## PoBr2 (space group P21/c)
r2SCAN+rVV10 results
formation energy per atom: -0.37 eV per atom

## AgI (space group Cm)
r²SCAN results
average volume per atom: 32.1 Å^3/atom
experimental value: AgI (P6mm): volume = 34.45 Å³/atom (diffraction)

## Mg2Ga2O5 (space group C2/m)
G₀W₀@r2SCAN, before the exciton results
computed G0W0 band gap without excitonic effects: 5.16 eV

## BeMo2O7 (space group C2)
r²SCAN results
formation energy per atom: -2.20 eV per atom